Computed values

## Ta2TiC3 [P-3m1], [0001] axis strained uniaxially by +3%
r2SCAN results
near-Fermi-level density of states (DOS, window half-width ≈ 0.2 eV): 0.305 states/eV per atom

## Ti2Ru3RhAl2 [P4/mmm], biaxial ε∥ = -2%, (001) plane
r2SCAN results
lattice parameter along the a axis: 2.985 Å
lattice constant c: 12.20 Å
ρ: 8.491 g/cm3
average nearest-neighbor distance: 2.563 Å
shortest Al–neighbor distance in the first coordination shell: 2.552 Å
distance from Al to its farthest first-shell neighbor: 3.016 Å

## NbTi3O8 [C2/m]
PBEsol results
E_form: -3.02 eV atom⁻¹

## ordered W0.5Mo0.5S2, freestanding sheet, +1.5% uniaxial strain along the shortest lattice vector, other dimensions fixed
PBE results
electron effective mass: 0.38 m0

## Ni3Cu3Sn2 [Amm2], +2.4% biaxial strain in the (100) plane
LAK results
mean atomic volume: 14.3 Å3/atom

## Mo2FeB2 [P4/mbm], uniaxial strain ∥ [100]: +2%, transverse dimensions constant
SCAN results
near-Fermi-level density of states (DOS, window half-width ≈ 0.2 eV): 0.464 states/eV per atom
spin polarization around the Fermi energy: 5.97 %
maximum atom-resolved spin moment: 2.127 μB

## A15 V3Sb
MACE-MPA-0 (machine-learned potential) results
mean atomic volume: 15.1 Å3/atom
lab value: volume 14.71 Å³/atom (diffraction)

## ordered Ta0.5Nb0.5SbO5 [Pm], biaxial ε∥ = +1.2%, (001) plane
PBEsol results
distance from Nb to its farthest first-shell neighbor: 2.244 Å
strain along the (001) plane normal: -0.931 %

## YCd4PO4 [P4/mmm], biaxial ε∥ = +0.8%, (001) plane
LDA results
mean atomic volume: 16.0 Å3/atom

## Mg2ZnO3 [P-3m1]
r²SCAN+D4 results
lowest ω_opt(Γ) (< 0 if imaginary): 144.2 cm-1
relative permittivity εr (electronic contribution, averaged over directions): 3.447
static refractive index n(0) averaged over directions: 1.857
signed birefringence (nε − nω): -0.017

## NiAl [R-3m]
PET-OMat-S (machine-learned potential) results
remark: without LO-TO splitting
highest Γ-point phonon frequency: 338 cm-1

## CrPTe4, sheet
LDA results
near-Fermi-level density of states (DOS, window half-width ≈ 0.2 eV): 0.355 states/eV per atom
spin polarization around the Fermi energy: 31.05 %
maximum atom-resolved spin moment: 2.684 μB

## CoTiAl2 [R3m]
PBEsol results
ρ: 4.605 g/cm3
average nearest-neighbor distance: 2.530 Å
lattice parameter along the a axis: 2.843 Å
lattice constant c: 24.85 Å
average distance from the Ti site to its 12 nearest neighbors: 2.729 Å

## Mg4MnNi3O8 [R-3m]
PBE+U results
maximum atom-resolved spin moment: 4.580 μB

## MoRu [P-6m2]
PBEsol results
lowest ω_opt(Γ) (< 0 if imaginary): 140.0 cm-1

## SnPbGe2 [Pmm2]
r2SCAN results
near-Fermi-level density of states (DOS, window half-width ≈ 0.2 eV): 0.145 states/eV per atom

## ZnAl2Se4 [Fd-3m]
PBEsol results
ρ: 4.914 g/cm3
average nearest-neighbor distance: 2.477 Å
lattice parameter along the a axis: 10.56 Å
average distance from the Al site to its 6 nearest neighbors: 2.549 Å
lab value: density 4.84 g/cm³ (spinel, high-pressure phase, made at 4.5 GPa and 400 C, X-ray density), a = 10.61 Å (spinel, metastable high-pressure phase)

## NbNiAl2 [I-4m2]
PBE results
near-Fermi-level density of states (DOS, window half-width ≈ 0.2 eV): 0.867 states/eV per atom
mean Fermi speed: 2.878 10⁵ m/s

## W [Im-3m]
SevenNet-0 (machine-learned potential) results
Hill-averaged shear modulus GH: 31.35 GPa
E_Hill: 90.89 GPa
C11: 366.9 GPa
C12: 267.1 GPa
C44: 22.76 GPa
VRH Poisson's ratio: 0.450
lab value: shear modulus 160 GPa (298 K, annealed), Young's modulus 411 GPa (bcc), C11 522.4 GPa (bcc, 298 K), C12 206 GPa (single crystal), C44 151.4 GPa (cubic, single crystal, 293 K), Poisson's ratio 0.28 (polycrystal, 295 K)

## Ba3SnTi2O9 [P4/mmm], -1% biaxial strain in the (100) plane
PBE results
mean atomic volume: 13.3 Å3/atom

## Li2ZrWO6 [P4/m]
PBE results
remark: doubtful
orientationally averaged effective hole mass (harmonic average): 0.567 m0

## magnetite (Fe3O4), in the unit cell of Ga3O4
r2SCAN results
magnetic moment: 2.00 μ_B/atom
lab value: unstrained Fe3O4 (magnetite, Fd-3m): saturation moment per atom 0.586 μB (0 K)

## Co4ZrC4 [P4_2/nmc]
PBE results
maximum atom-resolved spin moment: 0.000 μB

## LaAsIn2O6 [P-3m1]
PBEsol results
ρ: 6.230 g/cm3
average nearest-neighbor distance: 2.159 Å
lattice parameter along the a axis: 3.674 Å
lattice constant c: 12.30 Å
average distance from the As site to its 6 nearest neighbors: 2.280 Å

## ordered YSc0.5In0.5N2 [I4/mmm]
SevenNet-l3i5 (machine-learned potential) results
Hill-averaged shear modulus GH: 92.25 GPa
E_Hill: 230.9 GPa
C11: 274.2 GPa
C12: 95.52 GPa
C13: 102.3 GPa
C33: 246.4 GPa

## TaNb6N7 [R-3], at 6 gigapascals
r2SCAN results
volumetric change: -1.841 %

## MnHgSSe [P3m1], at 0.5 gigapascals
PBEsol results
maximum atom-resolved spin moment: 4.243 μB

## SrTiO3 [P4mm]
HSE06 results
theoretical E_gap: 3.24 eV
lab value: SrTiO3 (perovskite, Pm-3m): band gap 3.25 eV (ellipsometry)

## ZrMoTe8 [P422]
PET-OMat-S (machine-learned potential) results
mean atomic volume: 30.5 Å3/atom

## ordered Mg0.25Cd0.25Zn0.5S [P3m1], uniaxial strain ∥ [0001]: -3%, transverse dimensions constant
PBEsol results
electron effective mass: 0.17 m0

## Ni6AuHg [P-6m2], biaxial ε∥ = +1.5%, (11-20) plane
PET-OMat-S (machine-learned potential) results
E(ε) − E(0): 3.931 meV/atom
mean in-plane stress σ∥ (positive = tensile): 3.322 GPa

## CeTe3, freestanding sheet, strained -2% along both in-plane axes
PBE results
electron work function: 4.39 eV